Calculated properties

AM05 gives perovskite CaSnO$_3$ an effective isotropic shear modulus μ of 81.4 GPa, a polycrystalline Young's modulus E of 207 GPa, an isotropic transverse contraction ratio of 0.274, an elastic stiffness constant C$_{11}$ of 282 GPa, an elastic stiffness constant C$_{12}$ of 93.8 GPa and an elastic stiffness constant C$_{13}$ of 110 GPa. When CaSnO3 (Pnma) is measured, the shear modulus is 88 GPa (powder, ultrasonic interferometry).
optB86b-vdW gives Pd an effective isotropic shear modulus μ of 48.5 GPa, a polycrystalline Young's modulus E of 134 GPa, an isotropic transverse contraction ratio of 0.379, an elastic stiffness constant C$_{11}$ of 219 GPa, an elastic stiffness constant C$_{12}$ of 166 GPa and an elastic stiffness constant C$_{13}$ of 166 GPa. As measured, it has a shear modulus of 44 GPa (ultrasonic pulse-echo overlap), a Young's modulus of 117 GPa (99.5% purity), a Poisson's ratio of 0.39 (fcc), a C11 of 234.1 GPa (fcc, 0 K) and a C12 of 176.04 GPa (fcc, single crystal, 300 K, adiabatic).
r2SCANh predicts that ZnWO4 [P2/c] has an effective isotropic shear modulus μ of 56.7 GPa, a polycrystalline Young's modulus E of 152 GPa, an isotropic transverse contraction ratio of 0.345, an elastic stiffness constant C$_{11}$ of 250 GPa, an elastic stiffness constant C$_{12}$ of 113 GPa and an elastic stiffness constant C$_{13}$ of 128 GPa.
LAK gives CsCl-type CsBr [Pm$\bar{3}$m] an effective isotropic shear modulus μ of 10.2 GPa, a polycrystalline Young's modulus E of 25.9 GPa, an isotropic transverse contraction ratio of 0.274, an elastic stiffness constant C$_{11}$ of 34.0 GPa, an elastic stiffness constant C$_{12}$ of 11.7 GPa and an elastic stiffness constant C$_{13}$ of 11.7 GPa. In the lab, it shows a shear modulus of 8.8 GPa (cubic, polycrystal, 293 K), a Young's modulus of 22.2 GPa (polycrystal, 300 K, Hill average computed from single-crystal elastic constants), a Poisson's ratio of 0.26 (cubic, 293 K, polycrystal average from single-crystal data), a C11 of 31 GPa (cesium chloride, single crystal) and a C12 of 8.4 GPa (CsCl type, single crystal, 298 K).
MS2 predicts that α-WB [I4$_1$/amd] has an effective isotropic shear modulus μ of 214 GPa, a polycrystalline Young's modulus E of 537 GPa, an isotropic transverse contraction ratio of 0.257, an elastic stiffness constant C$_{11}$ of 590 GPa, an elastic stiffness constant C$_{12}$ of 261 GPa and an elastic stiffness constant C$_{13}$ of 247 GPa. As measured, WB (β, orthorhombic Bf CrB-type, Cmcm) has a Young's modulus of 608 GPa.
r2SCAN gives lillianite Pb$_3$Bi$_2$S$_6$ an effective isotropic shear modulus μ of 18.2 GPa, a polycrystalline Young's modulus E of 48.4 GPa, an isotropic transverse contraction ratio of 0.331, an elastic stiffness constant C$_{11}$ of 90.4 GPa, an elastic stiffness constant C$_{12}$ of 34.4 GPa and an elastic stiffness constant C$_{13}$ of 26.3 GPa.
r2SCAN+rVV10 predicts that B2 RuAl [Pm-3m] has an effective isotropic shear modulus μ of 119 GPa, a polycrystalline Young's modulus E of 303 GPa, an isotropic transverse contraction ratio of 0.277, an elastic stiffness constant C$_{11}$ of 354 GPa, an elastic stiffness constant C$_{12}$ of 163 GPa and an elastic stiffness constant C$_{13}$ of 163 GPa. Experimentally, it has a shear modulus of 106 GPa (polycrystal, experimental column of Table 8), a Young's modulus of 267 GPa and a Poisson's ratio of 0.28 (polycrystal, experimental column of Table 8).
revPBE+D3 predicts that rocksalt RbBr has an effective isotropic shear modulus μ of 6.07 GPa, a polycrystalline Young's modulus E of 15.6 GPa, an isotropic transverse contraction ratio of 0.283, an elastic stiffness constant C$_{11}$ of 31.1 GPa, an elastic stiffness constant C$_{12}$ of 2.4 GPa and an elastic stiffness constant C$_{13}$ of 2.4 GPa. When RbBr (Fm-3m) is measured, the shear modulus is 6.46 GPa (NaCl structure, polycrystal, 298 K, Voigt-Reuss-Hill average of single-crystal constants, from single-crystal elastic constants), the Young's modulus is 17 GPa (polycrystal, 298 K), the Poisson's ratio is 0.298 (rock salt, single crystal, 295 K, Hill average of single-crystal constants, ultrasonic pulse), the C11 is 31.4 GPa (NaCl type, single crystal, 298 K) and the C12 is 4.93 GPa (single crystal, 300 K).
r2SCANh predicts that InP (indium phosphide) has an effective isotropic shear modulus μ of 35.8 GPa, a polycrystalline Young's modulus E of 92.0 GPa, an isotropic transverse contraction ratio of 0.284, an elastic stiffness constant C$_{11}$ of 102 GPa, an elastic stiffness constant C$_{12}$ of 55.5 GPa and an elastic stiffness constant C$_{13}$ of 55.5 GPa. Experiment gives it a shear modulus of 34.3 GPa (isotropic average of measured elastic constants), a Young's modulus of 92 GPa (zincblende, single crystal, 300 K, any direction within (111) plane, derived from measured elastic constants, ultrasound velocity), a Poisson's ratio of 0.292 (isotropic average of measured elastic constants), a C11 of 102.2 GPa (zinc blende, 300 K) and a C12 of 58 GPa (cubic, single crystal, 298 K).
optB88-vdW gives filled skutterudite PrFe$_4$P$_{12}$ an effective isotropic shear modulus μ of 116 GPa, a polycrystalline Young's modulus E of 276 GPa, an isotropic transverse contraction ratio of 0.192, an elastic stiffness constant C$_{11}$ of 312 GPa, an elastic stiffness constant C$_{12}$ of 67.8 GPa and an elastic stiffness constant C$_{13}$ of 67.8 GPa.
revPBE gives wurtzite ZnS [P63mc] an effective isotropic shear modulus μ of 31.8 GPa, a polycrystalline Young's modulus E of 81.8 GPa, an isotropic transverse contraction ratio of 0.286, an elastic stiffness constant C$_{11}$ of 109 GPa, an elastic stiffness constant C$_{12}$ of 46.1 GPa and an elastic stiffness constant C$_{13}$ of 34.2 GPa. As measured, ZnS (P63mc) has a shear modulus of 33.3 GPa (single crystal), a Young's modulus of 87.3 GPa (single crystal), a Poisson's ratio of 0.31 (single crystal), a C11 of 122 GPa (single crystal, ultrasonic), a C12 of 60 GPa (wurtzite (2H), single crystal, 298 K) and a C13 of 50.9 GPa.
LAK gives chalcopyrite ZnSnP$_2$ [I$\bar{4}$2d] an effective isotropic shear modulus μ of 43.7 GPa, a polycrystalline Young's modulus E of 108 GPa, an isotropic transverse contraction ratio of 0.240, an elastic stiffness constant C$_{11}$ of 107 GPa, an elastic stiffness constant C$_{12}$ of 50.8 GPa and an elastic stiffness constant C$_{13}$ of 49.2 GPa.